NaAuTe (P63/mmc): calculated and measured properties

Lattice constant a. Experiment gives 4.567 Å (diffraction). Calculations give 4.701 Å with PBE, 4.631 Å with PBEsol and 4.662 Å with r2SCAN.

Volume. Experiment gives 25.54 Å³/atom (diffraction). Calculations give 23.67 Å³/atom with HSE06+D3, 25.74 Å³/atom with r2SCAN+rVV10, 26.65 Å³/atom with r2SCAN, 27.91 Å³/atom with PET-OMat-S (machine-learned potential), 26.18 Å³/atom with PET-OMAD-S (machine-learned potential), 25.86 Å³/atom with HSEsol, 27.58 Å³/atom with optB88-vdW, 26.81 Å³/atom with PET-MAD-S 1.6 (machine-learned potential), 24.71 Å³/atom with LDA, 28.25 Å³/atom with vdW-DF, 27.79 Å³/atom with PBE, 25.14 Å³/atom with PBE+D3(BJ), 26.06 Å³/atom with PBEsol and 28.03 Å³/atom with MACE-MPA-0 (machine-learned potential).

Lattice constant c. Measurements give 8.483 Å (diffraction). Calculations give 8.686 Å with PBE, 8.465 Å with r2SCAN and 8.403 Å with PBEsol.